- CrB-type CaSi: SCAN density of states within about 0.4 eV of the Fermi level 0.356 states/eV per atom
- GaBBi<sub>2</sub> (P3m1, #156): GGA-PBE density of states within about 0.4 eV of the Fermi level 0.232 states/eV per atom
- Ru2Al3 (I4/mmm): GGA-PBEsol density of states within about 0.4 eV of the Fermi level 0.319 states/eV per atom
- Pd<sub>3</sub>NiPt<sub>4</sub>Fe<sub>4</sub> (P1, #1): GGA-PBE density of states within about 0.4 eV of the Fermi level 0.880 states/eV per atom, spin polarisation near the Fermi level -49.31 %, largest spin moment on one atom 3.096 μB, energy of mixing from FePtNi and FePtPd in the Cm structure 19.11 meV/atom
- MnTe (P-3m1, #164), under -3% of biaxial strain in the (0001) plane: GGA-PBE density of states within about 0.4 eV of the Fermi level 0.296 states/eV per atom, largest spin moment on one atom 3.911 μB [experiment: unstrained MnTe (NiAs type, P63/mmc): ordered moment 5 μB (for Mn)]
- BiIn<sub>2</sub> (P6<sub>3</sub>/mmc, #194), neutral bismuth on the indium site (14-fold site), 36-atom cell: DFT-LDA density of states within about 0.4 eV of the Fermi level 0.467 states/eV per atom
- Al<sub>2</sub>CuAg<sub>2</sub> (Immm, #71): GGA-PBE density of states within about 0.4 eV of the Fermi level 0.313 states/eV per atom
- IrRu3Se8 (R-3): DFT-LDA (remark: doubtful) density of states within about 0.4 eV of the Fermi level 0.262 states/eV per atom
- Ta<sub>2</sub>TiGe<sub>2</sub>Si<sub>4</sub> (C2, #5), neutral tantalum vacancy, 27-atom cell: GGA-PBEsol density of states within about 0.4 eV of the Fermi level 0.345 states/eV per atom
- RuBiO<sub>3</sub> (R3c, #161), lead atom occupying a bismuth lattice site, 1 in 6: GGA-PBEsol density of states within about 0.4 eV of the Fermi level 0.628 states/eV per atom
- TiZrN<sub>2</sub> (P4/mmm, #123): r²SCAN density of states within about 0.4 eV of the Fermi level 0.417 states/eV per atom
- V<sub>2</sub>ScN<sub>2</sub>Br (P-6m2, #187): r²SCAN density of states within about 0.4 eV of the Fermi level 0.756 states/eV per atom
- Ni<sub>5</sub>PtPd<sub>2</sub> (P4/mmm, #123), iron atom occupying a palladium lattice site, 25% Fe: vdW-DF-cx density of states within about 0.4 eV of the Fermi level 1.343 states/eV per atom, spin polarisation near the Fermi level -48.89 %, net spin moment of the cell 10.66 μB, largest spin moment on one atom 2.845 μB
- In<sub>2</sub>AgNa<sub>3</sub> (Fd-3m, #227), magnesium atom occupying a silver lattice site, 1 in 4: rev-vdW-DF2 density of states within about 0.4 eV of the Fermi level 0.347 states/eV per atom
- IrO2 (Pa-3), Al substituting for Ir, 12.5% Al: DFT-LDA density of states within about 0.4 eV of the Fermi level 0.560 states/eV per atom
- Ta3AlC2 (P63/mmc): r²SCAN density of states within about 0.4 eV of the Fermi level 0.174 states/eV per atom
- α-ThSi2-type LaSi<sub>2</sub>: DFT-LDA density of states within about 0.4 eV of the Fermi level 0.499 states/eV per atom
- TiRuIr2O8 (Cmm2), neutral Ti-on-Ir antisite (site 2 of 2), 24-atom cell: GGA-PBE density of states within about 0.4 eV of the Fermi level 0.487 states/eV per atom
- fcc Ni: GGA-PBE density of states within about 0.4 eV of the Fermi level 1.491 states/eV per atom, spin polarisation near the Fermi level -65.65 %, largest spin moment on one atom 0.669 μB [experiment: ordered moment 0.6 μB (for Ni, reduced to saturation at 0 K)]
- ZnCuTi<sub>2</sub>Si<sub>4</sub> (P-4m2, #115): GGA-PBEsol density of states within about 0.4 eV of the Fermi level 0.243 states/eV per atom
- YNbV5Sn6 (Cmm2): r²SCAN density of states within about 0.4 eV of the Fermi level 0.554 states/eV per atom, energy of mixing from YNb6Sn6 and YV6Sn6 in the P6/mmm structure 10.46 meV/atom
- Re<sub>3</sub>WO<sub>12</sub> (Pmm2, #25): rVV10 (remark: doubtful) density of states within about 0.4 eV of the Fermi level 0.342 states/eV per atom
- FeCrN<sub>2</sub> (P3m1, #156), sulfur atom occupying a nitrogen lattice site (next to 1 Cr and 3 Fe), 5.56% S: GGA-PBE density of states within about 0.4 eV of the Fermi level 0.712 states/eV per atom, spin polarisation near the Fermi level 3.85 %, net spin moment of the cell 13.23 μB, largest spin moment on one atom 1.752 μB
- TaHfCN (R3m, #160), neutral nitrogen vacancy, 28-atom cell: rSCAN density of states within about 0.4 eV of the Fermi level 0.312 states/eV per atom
- SnAuNi<sub>2</sub> (P4/mmm, #123): GGA-PBE density of states within about 0.4 eV of the Fermi level 0.600 states/eV per atom
- LuNi2 Laves phase (Fd-3m): r²SCAN density of states within about 0.4 eV of the Fermi level 0.685 states/eV per atom
- delta-WN: r²SCAN density of states within about 0.4 eV of the Fermi level 0.492 states/eV per atom
- A15 IrTi<sub>3</sub> (Pm-3n, #223): GGA-PBEsol density of states within about 0.4 eV of the Fermi level 1.312 states/eV per atom
- CuPt-ordered InGaSb2 (R3m), Sn substituting for In, 25% Sn: DFT-LDA density of states within about 0.4 eV of the Fermi level 0.178 states/eV per atom
- PtRu<sub>2</sub> (R32, #155), neutral platinum vacancy, 24-atom cell: r²SCAN density of states within about 0.4 eV of the Fermi level 1.062 states/eV per atom
- Ti2CGa MAX phase (P63/mmc): r²SCAN density of states within about 0.4 eV of the Fermi level 0.355 states/eV per atom
- Pt4SSe3Te4 (P3m1): r²SCAN density of states within about 0.4 eV of the Fermi level 0.315 states/eV per atom